zinc blende Sn0.5Ge0.5 by r²SCAN → volume 28.8 A^3/atom
palladium (No. 225) by GGA-PBEsol → volume 14.6 A^3/atom; vs observed: volume = 14.75 Å³/atom (diffraction)
Al2NP (No. 160) by GGA-PBE → volume 15.3 A^3/atom
gamma-indium monoselenide (No. 160) by PBE+D3(BJ) → volume 29.2 A^3/atom
ordered Si0.5Sn0.125Ge0.375 (No. 215) by GFN1-xTB (tight binding) → volume 24.0 A^3/atom
MoNi3 (Pmmn) by PET-OMat-S (machine-learned potential) → volume 11.8 A^3/atom; vs observed: volume = 11.90 Å³/atom (diffraction)
fcc cobalt by GGA-PBEsol → volume 10.5 A^3/atom; vs observed: volume = 11.13 Å³/atom (diffraction)
Pt2Ni4FeMn (No. 115) by GGA-PBE → volume 12.6 A^3/atom
Ga4In2AsP5 (No. 8) by SevenNet-l3i5 (machine-learned potential) → volume 23.1 A^3/atom
ZnMgK2F6 (No. 225) by GGA-PBE → volume 13.7 A^3/atom
FeB4 (Pnnm) by GGA-PBE → volume 7.2 A^3/atom; vs observed: volume = 7.28 Å³/atom (diffraction)
Ga4In4AsP7 (No. 6) by r²SCAN → volume 23.2 A^3/atom
A15 AuNb3 by GGA-PBE → volume 17.9 A^3/atom; vs observed: volume = 17.66 Å³/atom (diffraction)
δ-dinickel silicide by GGA-PBEsol → volume 10.6 A^3/atom; vs observed: volume = 10.92 Å³/atom (diffraction)
Al5GaN6 (C2/m) by PET-OMAD-S (machine-learned potential) → volume 8.5 A^3/atom
Sn4Cu (No. 68) by PET-OMat-S (machine-learned potential) → volume 25.0 A^3/atom